First-principles data

VZrTi2N4 (P4/mmm) / PET-OMat-S (machine-learned potential) / C44: 113.1 GPa / Poisson's ratio (Hill): 0.264 / longitudinal acoustic velocity (polycrystalline average): 8.537 km s⁻¹ / transverse wave speed cT in a polycrystalline solid: 4.835 km s⁻¹ / Debye temperature derived from elastic moduli: 737.5 K
MgZnSSe (P3m1) / PET-OMAD-S (machine-learned potential) / C44: 17.42 GPa / Poisson's ratio (Hill): 0.334 / longitudinal acoustic velocity (polycrystalline average): 4.822 km s⁻¹ / transverse wave speed cT in a polycrystalline solid: 2.407 km s⁻¹ / Debye temperature derived from elastic moduli: 285.0 K
AlB2-type TaB2 (P6/mmm) / PET-MAD-S 1.6 (machine-learned potential) / C44: 252.2 GPa / Poisson's ratio (Hill): 0.184 / longitudinal acoustic velocity (polycrystalline average): 6.487 km s⁻¹ / transverse wave speed cT in a polycrystalline solid: 4.036 km s⁻¹ / Debye temperature derived from elastic moduli: 633.8 K [lab value: Debye temperature 452 K (calorimetric, low-temperature heat capacity)]
SrSi2 (P-3m1) / PET-OMat-S (machine-learned potential) / C44: 49.11 GPa / Poisson's ratio (Hill): 0.210 / longitudinal acoustic velocity (polycrystalline average): 5.574 km s⁻¹ / transverse wave speed cT in a polycrystalline solid: 3.375 km s⁻¹ / Debye temperature derived from elastic moduli: 387.3 K [lab value: SrSi2 (P4332): Debye temperature 380 K (polycrystal, from elastic constants, quoted from Hashimoto et al.)]
RbInTe2 (I4/mcm) / PET-OMAD-S (machine-learned potential) / C44: 9.48 GPa / Poisson's ratio (Hill): 0.233 / longitudinal acoustic velocity (polycrystalline average): 2.213 km s⁻¹ / transverse wave speed cT in a polycrystalline solid: 1.306 km s⁻¹ / Debye temperature derived from elastic moduli: 131.4 K
Ir3Sn2S2 (R-3m) / SevenNet-l3i5 (machine-learned potential) / C44: 31.53 GPa / Poisson's ratio (Hill): 0.354 / longitudinal acoustic velocity (polycrystalline average): 3.714 km s⁻¹ / transverse wave speed cT in a polycrystalline solid: 1.766 km s⁻¹ / Debye temperature derived from elastic moduli: 223.5 K
ordered In0.25Ga0.75As (P-4m2) / PBEsol / C44: 46.91 GPa / Poisson's ratio (Hill): 0.260 / estimated Vickers hardness (empirical correlation): 5.558 GPa / longitudinal acoustic velocity (polycrystalline average): 4.585 km s⁻¹ / transverse wave speed cT in a polycrystalline solid: 2.612 km s⁻¹ / Debye temperature derived from elastic moduli: 299.7 K
RuTi (Pm-3m), on the lattice of RuAl / PW91 / C44: 106.1 GPa / directionally averaged bare plasma frequency: 5.304 eV / (ρλ)_avg over directions: 13.17 10⁻¹⁶ Ω m² / Poisson's ratio (Hill): 0.309 / longitudinal acoustic velocity (polycrystalline average): 7.164 km s⁻¹ / transverse wave speed cT in a polycrystalline solid: 3.768 km s⁻¹
CaCdC2O6 (R-3) / PET-OMAD-S (machine-learned potential) / C44: 34.69 GPa / Poisson's ratio (Hill): 0.338 / longitudinal acoustic velocity (polycrystalline average): 5.897 km s⁻¹ / transverse wave speed cT in a polycrystalline solid: 2.920 km s⁻¹ / Debye temperature derived from elastic moduli: 428.8 K
rhombohedral NaN3 / LDA / C44: -13.79 GPa
AuCu3-type YIn3 (Pm-3m) / PBEsol / C44: 32.18 GPa / Poisson's ratio (Hill): 0.291 / longitudinal acoustic velocity (polycrystalline average): 3.703 km s⁻¹ / transverse wave speed cT in a polycrystalline solid: 2.010 km s⁻¹ / Debye temperature derived from elastic moduli: 232.2 K
LiAsH6 (R-3) / PBEsol / C44: 16.30 GPa / Poisson's ratio (Hill): 0.265 / longitudinal acoustic velocity (polycrystalline average): 4.084 km s⁻¹ / transverse wave speed cT in a polycrystalline solid: 2.310 km s⁻¹ / Debye temperature derived from elastic moduli: 381.3 K